With hybrid DFT (HSE06), we obtain for R-Nb2O5 a volume of 13.9 Å³ per atom. In experiments on it, the volume is 14.64 Å³/atom (diffraction).
Calculations on HfMn2Ga5 (I4/mmm) (ferromagnetic (100) planes stacked antiferromagnetically) with DFT-PBEsol yield a density of electronic states g(E) within roughly 0.4 eV on either side of the Fermi level of 0.693 states/eV per atom, a largest local spin magnetic moment μ_spin of 2.332 μ_B and an energy difference ΔE with respect to the ferromagnetically initialised state of 233.6 meV per Mn atom.